Calculated properties

In experiments on BaClF (P4/nmm), a = 4.39, c = 7.23 Å (E0_1 type). With revPBE, we obtain for PbFCl-type barium fluorochloride an a of 4.497 Å and a unit-cell edge length c of 7.453 Å.
Measurements on CaV2O6 (C2/m) find a = 10.063, b = 3.674, c = 7.04 Å (powder, synchrotron X-ray diffraction, on the paper's own axes). With revTPSS, we obtain for CaV2O6 (C2/m) (remark: it relaxed far from the starting structure) an a of 10.789 Å, a b lattice parameter of 3.648 Å, a unit-cell edge length c of 7.212 Å and a beta of 100.69 degrees.